{"formula": "Cu2SiTe3", "sg": "Cc", "xc": "r2SCAN+rVV10", "cell volume per atom [Å³ per atom]": 25.6}
{"formula": "Mn3FeCo4Sb2", "sg": "R-3m", "xc": "r²SCAN", "cell volume per atom [Å³ per atom]": 12.9}
{"formula": "Zr3ScC3Cl2", "sg": "P3m1", "xc": "r²SCAN", "cell volume per atom [Å³ per atom]": 16.1}
{"formula": "AlPtNb", "sg": "Cmcm", "xc": "r²SCAN", "cell volume per atom [Å³ per atom]": 15.7}
{"formula": "CrBi30GdSe40S8", "sg": "P1", "xc": "r2SCAN+rVV10", "cell volume per atom [Å³ per atom]": 29.3}
{"formula": "V2CuNa2O8", "sg": "P21", "xc": "r2SCAN+U", "cell volume per atom [Å³ per atom]": 14.4}
{"formula": "Mg2NdP2", "sg": "P-3m1", "xc": "r²SCAN", "cell volume per atom [Å³ per atom]": 21.6}
{"formula": "TiWO10P2", "sg": "P21", "xc": "r2SCANh", "cell volume per atom [Å³ per atom]": 13.4}
{"formula": "Sr3PdO4", "sg": "Pmm2", "xc": "r²SCAN", "cell volume per atom [Å³ per atom]": 15.8}
{"formula": "Al2BeMgSi2N6", "sg": "P1", "xc": "r2SCAN0", "cell volume per atom [Å³ per atom]": 9.7}
{"formula": "CuAgP2N4", "sg": "I-4", "xc": "HSE06+D3", "cell volume per atom [Å³ per atom]": 10.1}
{"formula": "Ir6RuLi3", "sg": "P-6m2", "xc": "r2SCAN+rVV10", "cell volume per atom [Å³ per atom]": 13.7}
{"formula": "ZnTaAsO6", "sg": "P312", "xc": "r²SCAN", "cell volume per atom [Å³ per atom]": 10.8}
{"formula": "AlYO3", "sg": "Ia-3", "xc": "r²SCAN", "cell volume per atom [Å³ per atom]": 11.7, "measured": "AlYO3 (P63/mmc): volume = 12.34 Å³/atom (diffraction)"}
{"formula": "HgRa3Na2As2S2", "sg": "P-3m1", "xc": "r2SCANh", "cell volume per atom [Å³ per atom]": 33.6}
{"formula": "IrTaB3", "sg": "Cmcm", "xc": "r²SCAN", "cell volume per atom [Å³ per atom]": 9.5}
{"formula": "Te20O41", "sg": "P1", "xc": "B3LYP", "cell volume per atom [Å³ per atom]": 17.8}
{"formula": "BiIn3Rh6S4", "sg": "C2/c", "case": "nonmagnetic calculation", "xc": "HSE", "cell volume per atom [Å³ per atom]": 17.9}
{"formula": "KNa11Rh6F36", "sg": "R3", "xc": "r²SCAN", "cell volume per atom [Å³ per atom]": 13.1}
{"formula": "Ta4Cu3O12", "sg": "Im-3", "xc": "r2SCAN+U", "cell volume per atom [Å³ per atom]": 11.4}
{"formula": "GaRh2Mg", "sg": "P4/mmm", "xc": "r²SCAN", "cell volume per atom [Å³ per atom]": 14.1}
{"formula": "AlAu6Se2", "sg": "P21/m", "xc": "GGA-PBEsol", "cell volume per atom [Å³ per atom]": 19.9}
{"formula": "TlSe-type GaInSe2", "xc": "r2SCAN+rVV10", "cell volume per atom [Å³ per atom]": 25.3}
{"formula": "Li15W4O20", "sg": "P-1", "xc": "r2SCAN+U", "cell volume per atom [Å³ per atom]": 9.2}